Simulation summary

When AgCuSe₄SiZn (I4̄, tetragonal) (+1% (100) biaxial strain, out-of-plane dimension fixed) is calculated with hybrid DFT (HSE06), the lowest zone-center optical phonon frequency (negative if imaginary) is 52.57 cm⁻¹. We ran LDA (VWN)+SOC on Ni₃SiZn₂ (R3̄m, rhombohedral) and found that its DOS near E_F (about ±0.2 eV) is 0.353 states/eV per atom. When AgAl₂Ru₂Ti (Cmmm, orthorhombic) (using the TiRu₂RhAl₂ cell parameters) is calculated with hybrid DFT (HSE06), the calculated VBM–CBM gap is 0.00 eV. When GaKSe₂ (C2/c, monoclinic) (+2.4% (001) biaxial strain) is calculated with PET-OMAD-S (machine-learned potential), the total energy per atom referenced to zero strain is 2.440 meV atom⁻¹ and the average in-plane normal stress (+ tensile, − compressive) is 0.522 GPa. When Cu₃Sn (P6₃/mmc, hexagonal) (strained +2.25% in shear between [11̄00] and [112̄0]) is calculated with DFT (r2SCAN), the DOS near E_F (about ±0.2 eV) is 0.275 states/eV per atom, the total energy per atom referenced to zero strain is 0.355 meV atom⁻¹ and the shear stress component is 0.457 GPa. We ran PBEsol+D3(BJ) on Al₂MgS₄ (R3̄m, rhombohedral) and found that its lowest zone-center optical phonon frequency (negative if imaginary) is 58.48 cm⁻¹. When BiIn₂Ni₄SbTi₄ (I4̄, tetragonal) (-0.5% (001) biaxial strain) is calculated with DFT (PBEsol) (remark: without LO-TO splitting), the top zone-centre optical mode is 268 cm⁻¹. When AuLa₂ (R3̄m, rhombohedral) is calculated with revTPSS, the DOS near E_F (about ±0.2 eV) is 1.562 states/eV per atom and the mean carrier speed at the Fermi energy is 2.610 10⁵ m/s. When PtTa (P4/nmm, tetragonal) is calculated with EAM (force field) (remark: doubtful: it relaxed to a cell whose proportions differ from the given one's by over 8%), the B_0 is 191 GPa. When HgLaOSb (P4/nmm, tetragonal) (using the LaHgAsO cell parameters) is calculated with hybrid DFT (HSE06), the calculated VBM–CBM gap is 0.00 eV. We ran DFT (r2SCAN) on Ni₂Te (P6₃/mmc, hexagonal) and found that its mean atomic volume is 15.5 Å³ per atom. When Cs₂I₄Se (I4/mmm, tetragonal) (+1.2% (001) biaxial strain) is calculated with DFT (PBEsol), the total energy per atom referenced to zero strain is 0.514 meV atom⁻¹ and the average in-plane normal stress (+ tensile, − compressive) is 0.134 GPa. When In2Ga3As3Sb2 (R3m) (on the lattice of In2Ga3P3Sb2) is calculated with DFT (r2SCAN), the lowest zone-center optical phonon frequency (negative if imaginary) is 26.38 cm⁻¹. When BiHfNi (F4̄3m, cubic) (+3% (110) biaxial strain) is calculated with hybrid DFT (HSE06), the DOS near E_F (about ±0.2 eV) is 0.447 states/eV per atom, the mean carrier speed at the Fermi energy is 6.240 10⁵ m/s, the total energy per atom referenced to zero strain is 17.32 meV atom⁻¹ and the average in-plane normal stress (+ tensile, − compressive) is 4.670 GPa. When ScZn2Ga (P4/mmm) is calculated with DFT (r2SCAN), the formation energy is -0.41 eV atom⁻¹. We ran hybrid DFT (HSE06) on As₂CsNa₃Rb₂ (R3̄m, rhombohedral) and found that its mean atomic volume is 38.5 Å³ per atom. We ran DFT (r2SCAN) on As₂CaNi₂Y (P3̄m1, trigonal) and found that its bulk resistivity at room temperature is 16.5 μΩ-cm. When fluorite O₂Ti is calculated with SCAN+rVV10, the mean atomic volume is 9.2 Å³ per atom. In the lab, O2Ti (P42/mnm) shows a volume of 10.41 Å³/atom (diffraction). When PtCu3 (Pm-3m) (+1.2% biaxial strain in the (001) plane) is calculated with hybrid DFT (HSE06), the mean atomic volume is 12.9 Å³ per atom. We ran DFT (r2SCAN) on F₆SnTa (Fm3̄m, cubic) (using the FeTaF₆ cell parameters) (remark: without LO-TO splitting) and found that its top zone-centre optical mode is 782 cm⁻¹. We ran HSE06+D3(BJ) on AlGaS₂Te (Cmc2₁, orthorhombic) and found that its mean atomic volume is 21.7 Å³ per atom. We ran DFT (r2SCAN) on C₃Lu₂N₆ (R32, rhombohedral) (+2.25% (101̄0) biaxial strain) and found that its total energy per atom referenced to zero strain is 8.686 meV atom⁻¹ and its average in-plane normal stress (+ tensile, − compressive) is 4.185 GPa. We ran optB86b-vdW on AlBiGa₂In₃P₅ (Cm, monoclinic) (remark: doubtful: it includes the strain energy of another functional's geometry) and found that its formation energy is -0.21 eV atom⁻¹. When YNi6P4 (P-6m2) is calculated with TPSS, the DOS near E_F (about ±0.4 eV) is 0.520 states/eV per atom. We ran DFT (r2SCAN) on CuO (P42/mmc) (-1.6% uniaxial strain along [100]) (remark: without LO-TO splitting) and found that its top zone-centre optical mode is 533 cm⁻¹. In experiments on unstrained CuO (monoclinic (tenorite), C2/c), the highest zone-centre phonon is 625 cm⁻¹ (powder, 300 K, Raman spectroscopy). When Ga2Al4InP7 (Cm) is calculated with PET-OMat-S (machine-learned potential), the arithmetic mean of the Voigt and Reuss shear moduli is 44.83 GPa, the Hill-averaged Young's modulus is 112.5 GPa, the maximum zone-centre phonon frequency ω_max of the modelled cell is 445.5 cm⁻¹, the ΔH_mix relative to Ga₂Al₅P₇ (Imm2) and Ga₂In₅P₇ (Imm2) is 3.557 meV atom⁻¹, the isotropic Poisson ratio (VRH) is 0.255 and the empirical Vickers hardness estimate is 6.770 GPa. We ran HSE12 on WMoIrCu (Pmmm) and found that its calculated VBM–CBM gap is 0.00 eV. When Na2V2Br5Cl (Amm2) is calculated with DFT (r2SCAN) (remark: not the ground state; doubtful), the conduction-band effective mass is 0.69 mₑ. When Ca₂H₂Se (I4/mmm, tetragonal) is calculated with DFT (PBEsol), the B_0 is 52 GPa. When Be₂Se₃TeZn₂ (Pm, monoclinic) (+2% (100) biaxial strain, out-of-plane dimension fixed) is calculated with PET-MAD-S 1.6 (machine-learned potential), the total energy per atom referenced to zero strain is 7.669 meV atom⁻¹ and the average in-plane normal stress (+ tensile, − compressive) is 2.769 GPa. We ran DFT (r2SCAN) on WMoO6 (R3m) and found that its lowest zone-center optical phonon frequency (negative if imaginary) is -52.11 cm⁻¹. When Hf₂SSe₂Te (P3m1, trigonal) is calculated with DFT (r2SCAN) (remark: doubtful: it includes the strain energy of another functional's geometry), the formation energy is -1.46 eV atom⁻¹.